Calculated properties

PBE run on W3TiS2Se6 (space group #6) (remark: doubtful: it includes the strain energy of another functional's geometry) finished: ΔH_f = -0.7 eV atom⁻¹
PBE run on Ag3Cu2PdSn2 (space group #160) (remark: doubtful: it includes the strain energy of another functional's geometry) finished: ΔH_f = 0.0 eV atom⁻¹
PET-MAD-S 1.6+D3(BJ) (machine-learned potential) run on MgHgS2 (space group P-4m2) finished: ΔH_f = -1.0 eV atom⁻¹
PBE run on Sn3HfZr2O9 (space group #65) (remark: doubtful: it includes the strain energy of another functional's geometry) finished: ΔH_f = -2.4 eV atom⁻¹
PBEsol run on SrHgBi (space group #194) (remark: doubtful: it includes the strain energy of another functional's geometry) finished: ΔH_f = -0.6 eV atom⁻¹
PET-MAD-S 1.6 (machine-learned potential) run on Y2Sc2BN5 (space group #139) finished: ΔH_f = -1.4 eV atom⁻¹
PBEsol run on Nb4CN3 (space group Pm-3m) finished: ΔH_f = -1.1 eV atom⁻¹
PET-OMAD-S (machine-learned potential) run on ordered CdSe0.2Te0.8 (space group #139) finished: ΔH_f = -0.3 eV atom⁻¹
PBE run on Pb3ZrHf2O9 (space group #38) finished: ΔH_f = -2.6 eV atom⁻¹
rVV10 run on Fe2CoMn (space group #123) (remark: doubtful: it includes the strain energy of another functional's geometry) finished: ΔH_f = 0.1 eV atom⁻¹
WC run on CoNi3 (space group #123) (remark: doubtful: it includes the strain energy of another functional's geometry) finished: ΔH_f = 0.1 eV atom⁻¹
PBE run on berlinite (AlPO4) (remark: doubtful: it includes the strain energy of another functional's geometry) finished: ΔH_f = -2.5 eV atom⁻¹ [observed: formation enthalpy = -1734 kJ/mol (hexagonal, 298.15 K)]
LDA run on TaMoS4 (space group #187) finished: ΔH_f = -1.3 eV atom⁻¹
optB88-vdW run on NbMo3S8 (space group #6) (remark: doubtful: it includes the strain energy of another functional's geometry) finished: ΔH_f = -1.0 eV atom⁻¹
PBE run on PtSi (space group Fm-3m) finished: ΔH_f = -0.3 eV atom⁻¹ [observed: PtSi (Pnma): formation enthalpy = -120 kJ/mol (298.15 K)]
rSCAN run on Hf2TiS3Se3 (space group P3m1) (remark: doubtful: it includes the strain energy of another functional's geometry) finished: ΔH_f = -1.6 eV atom⁻¹